First-principles data

NaNCO (R3m) | DFT (PBE) (remark: doubtful: it includes the strain energy of another functional's geometry) | formation energy -1.0 eV/atom; vs expt.: formation enthalpy = -405 kJ/mol (298.15 K, critically evaluated thermochemical data)
hexagonal Nb5Si3 | DFT (PBE) | lattice constant a 7.567 Å | lattice constant c 5.274 Å; vs expt.: a = 7.505, c = 5.227 Å (Mn5Si3 type, Nowotny phase)
beta-Y2Si2O7 (C2/m), In replacing Si, 1 in 6 | optB88-vdW | theoretical widest gap near the Fermi level 4.448 eV | theoretical gap between filled and empty levels 0.066 eV
TiSi (010) (Cmmm), 8.4 Å film | DFT (r2SCAN) | work function 3.5 eV